DFT results

At the r2SCAN level, rhombohedral ZnSc8Hf7N16 (R-3m, rhombohedral) shows a minimum principal-axis plasma energy ħω_p,min of 4.65 eV, an intermediate-to-maximum principal plasma frequency ratio of 1, a fraction of incident solar radiation absorbed by a flat surface of 37 %, a daylight transmittance at a film thickness of 10 nm of 93 %, a −Re(ε)/Im(ε) at a wavelength of 633 nm of 2.67 and a reflectivity R(λ = 633 nm) of 73 %. At the Boltzmann equation in r2SCAN level, rhombohedral magnesium nitride (R-3c, rhombohedral) (temperature: 300) shows an average lattice thermal conductivity at 300 K (r2SCAN) of 16.3 W/(m·K), a lattice contribution to the thermal conductivity along the least conducting axis at 300 K, calculated by solving the BTE with the r²SCAN functional of 15.76 W/(m·K), a r2SCAN Boltzmann-transport lattice thermal conductivity anisotropy (highest/lowest direction) at 300 K of 1.10, a mean relative spectral width of the phonon modes at 300 K from Boltzmann transport theory at the r²SCAN level of 1.02 % and a coherence fraction κC/(κP + κC) at 300 K from r2SCAN BTE calculations of 2.49 %. According to r2SCAN, monoclinic Hf5TaC6 (C2/m, monoclinic) has a B0 of 262 GPa. At the r2SCAN level, tetragonal ordered Ga0.5Al0.5P (I-42d, tetragonal) (temperature: 300) shows a largest eigenvalue of κ_lat (r2SCAN, phonon BTE, T = 300 K) of 46.64 W/(m·K), a directionally averaged lattice thermal conductivity κl at 300 K for a monoisotopic composition (Peierls–Boltzmann equation, r2SCAN) of 46.44 W/(m·K), a four-phonon contribution to the total scattering rate of heat-carrying phonons at 300 K (BTE, r2SCAN) of 6.0 %, a mean free path above which phonons carry half of the heat at 300 K (Boltzmann transport, r²SCAN) of 833.9 nm, a lattice thermal conductivity κa at 300 K from r2SCAN BTE calculations of 45.02 W/(m·K) and a BTE-calculated b-direction phonon thermal conductivity κph at 300 K in r2SCAN of 45.02 W/(m·K). At the r2SCAN level, PdIr3O8 (Cmmm) shows a largest atomic magnetic moment of 0.25 Bohr magnetons, a spontaneous magnetization of 0.00 T, a magnitude of the spin polarisation of the Fermi-level density of states of 0.00 % and an energy change from FM to the most stable non-FM ordering of -7 meV per magnetic atom. According to r2SCAN, trigonal ScHf2N3 (P-3m1, trigonal) has a net magnetization of 0.00 μB/atom. According to Boltzmann equation in r2SCAN+U+rVV10, trigonal vanadium(II) fluoride (P-3m1, trigonal) (temperature: 300) (remark: without scattering by spins) has a κl,avg (300 K, phonon BTE, r2SCAN+U) of 23.30 W/(m·K), a κ_lat along the lowest-conductivity axis (T = 300 K, BTE, r²SCAN+U) of 3.84 W/(m·K) and a r2SCAN+U+vdW anisotropy of κ_lat at 300 K (max/min over directions) of 8.6. At the r2SCAN level, C15 LaOs2 (Fd-3m) shows a mass per unit volume of 14.98 g cm⁻³, a decomposition energy ΔEd (compound minus competing phases) of 87 meV atom⁻¹, a cohesive energy (E_coh) of 6.75 eV per atom and a total DOS at the Fermi energy of 1.07 per eV per atom. According to r2SCAN+rVV10 with independent particles and HSE06's gap, at 589 nm, trigonal Al5Nb3O12 (P-3c1, trigonal) has a birefringence at 589 nm (if below the direct band gap) of 0.831 and a sub-direct-gap refractive index n(589 nm) of 2.59. According to DD-r2SCANH with spin-orbit coupling, orthorhombic ZnAlRhO4 (Imma, orthorhombic) has a difference between the lowest direct and fundamental band gaps (E_dir − Eg) in DD-r2SCANH of 0.00 eV. According to r2SCAN+U+rVV10, NaTi2BrCl8 (C2/c) has a cell volume per atom of 25.2 Å^3/atom. At the r2SCAN+U level, orthorhombic rubidium metatitanate (Cmce, orthorhombic) shows a mass per unit volume of 3.70 g cm⁻³ and a decomposition energy ΔEd (compound minus competing phases) of 12 meV atom⁻¹. According to r2SCAN, chernovite (yttrium arsenate) (temperature: 300) has a largest eigenvalue of κ_lat (r2SCAN, phonon BTE, T = 300 K) of 17.84 W/(m·K), a directionally averaged lattice thermal conductivity κl at 300 K for a monoisotopic composition (Peierls–Boltzmann equation, r2SCAN) of 13.33 W/(m·K), a four-phonon contribution to the total scattering rate of heat-carrying phonons at 300 K (BTE, r2SCAN) of 6.1 %, a mean free path above which phonons carry half of the heat at 300 K (Boltzmann transport, r²SCAN) of 36.6 nm, a lattice thermal conductivity κa at 300 K from r2SCAN BTE calculations of 11.05 W/(m·K) and a BTE-calculated b-direction phonon thermal conductivity κph at 300 K in r2SCAN of 11.05 W/(m·K). Measurements on Pr2O2S (P-3m1) find a formation enthalpy of -1743 kJ/mol, or -3.612 eV/atom (powder, average of compiled experimental values). According to r2SCAN+rVV10, hexagonal praseodymium oxysulfide (P6_3/mmc, hexagonal) has a formation energy of -3.35 eV per atom. At the perturbation theory (r2SCAN) level, cubic Y3Au3Sb4 (I-43d, cubic) (temperature: 300, bands: hse06, carriers: electrons, doping: 19) shows an ion-clamped dielectric constant passed to AMSET of 22.6. At the r2SCAN level, tetragonal CuAlSi2As4 (I-4, tetragonal) shows a pressure coefficient dν/dP of the highest optical mode at Γ of 5.37 cm⁻¹ per GPa, a mode Grüneisen parameter γi for the highest zone-centre optical mode of 1.09, a Raman pressure coefficient ∂ω/∂p (highest-frequency Raman line) of 5.37 cm⁻¹ per GPa, a min. mode Gruneisen parameter at Γ (wavenumbers over 50 cm⁻¹) of -1.15, a bulk modulus B under hydrostatic conditions of 82 GPa and a maximum zone-center phonon frequency without the nonanalytic correction of 408 1/cm. At the r2SCAN+rVV10 level, Mg4HgTe5 (P63mc) shows a net magnetization of 0.00 μB/atom. According to r2SCAN+U, La2NiO4 (P42/ncm) has a formation energy of -3.04 eV per atom. According to r2SCAN+rVV10, orthorhombic Pt3S2 (Immm, orthorhombic) has an intermediate-to-maximum principal plasma frequency ratio of 0.97, a fraction of incident solar radiation absorbed by a flat surface of 51 %, a daylight transmittance at a film thickness of 10 nm of 29 %, a −Re(ε)/Im(ε) at a wavelength of 633 nm of 0.00, a reflectivity R(λ = 633 nm) of 46 % and a difference in %R between polarizations (λ = 633 nm) of 7 points. At the HSE06 level, MoZnAs2 (R3m) shows a theoretical lowest direct bandgap of 0.87 eV, a mass per unit volume of 7.10 g cm⁻³ and a decomposition energy ΔEd (compound minus competing phases) of 161 meV atom⁻¹. According to r2SCAN with independent particles and HSEsol's gap, where absorption reaches 1 per μm, orthorhombic Ga3AsP3H3 (Cmc2_1, orthorhombic) (gap: own, wavelength: 589, thickness: 500) has a photon energy at which the absorption coefficient reaches 1 μm⁻¹ of 2.48 eV. According to r2SCAN+rVV10, orthorhombic Sr9Cd4Bi8Te (Pbam, orthorhombic) has a cell volume per atom of 34.4 Å^3/atom. At the r2SCAN+rVV10 level, a (100)-oriented surface of orthorhombic Pt5Zn4Ga (Cmmm, orthorhombic) shows a specific surface energy of 1.99 J m⁻². As measured, AlAs (F-43m) has a density of 3.79 g/cm³ (298 K) and a cohesive energy of 178.9 kcal/mol. According to r2SCAN, orthorhombic aluminum arsenide (Pbam, orthorhombic) has a mass per unit volume of 3.63 g cm⁻³, a decomposition energy ΔEd (compound minus competing phases) of 43 meV atom⁻¹ and a cohesive energy (E_coh) of 3.81 eV per atom.